DFT results

- AgHS (#26): LDA average volume per atom 15.6 Å³ per atom
- BaLa2Nb2O9 (#139), +1% uniaxial strain along [100]: r²SCAN average volume per atom 14.2 Å³ per atom
- RhNi7 (Fm-3m): r²SCAN average volume per atom 11.1 Å³ per atom
- C32H16O6 (#14), at 1 GPa: r²SCAN+D3(BJ) average volume per atom 9.4 Å³ per atom [experiment: C32H16O6 (P21/c) at ambient pressure: volume = 10.56 Å³/atom (diffraction)]
- MgAu5 (P-62m): r²SCAN (remark: doubtful) average volume per atom 17.4 Å³ per atom
- ordered Zr5Cu2In0.5Ga0.5 (#65), at 15 GPa: r²SCAN average volume per atom 17.2 Å³ per atom
- CdMoIr2 (#123): PET-MAD-S 1.6 (machine-learned potential) average volume per atom 15.6 Å³ per atom
- SnAs2O7 (#176): r²SCAN average volume per atom 15.4 Å³ per atom
- Co4RhNi (P-6m2): r²SCAN+rVV10 average volume per atom 11.2 Å³ per atom
- Mn2FeCo (#38): MEAM (force field) average volume per atom 11.9 Å³ per atom
- ordered Sr0.5Ca0.5Ti2O5 (#1), -1% biaxial strain in the (100) plane: GGA-PBEsol average volume per atom 12.7 Å³ per atom
- CoPt3Fe12 (#123): PET-OMat-S (machine-learned potential) average volume per atom 12.7 Å³ per atom
- ordered Ga0.2Al0.8P0.2As0.8 (#44): MACE-MPA-0 (machine-learned potential) average volume per atom 22.9 Å³ per atom
- CaMnPH (P63mc): LDA (remark: not the ground state; doubtful) average volume per atom 14.0 Å³ per atom
- AuCu3-type uranium trialuminide, +2.25% uniaxial strain along [001]: TM (remark: not the ground state) average volume per atom 19.2 Å³ per atom [experiment: unstrained UAl3 (Pm-3m): volume = 19.23 Å³/atom (diffraction)]
- CoBr3 (C2/m): rev-vdW-DF2 average volume per atom 24.0 Å³ per atom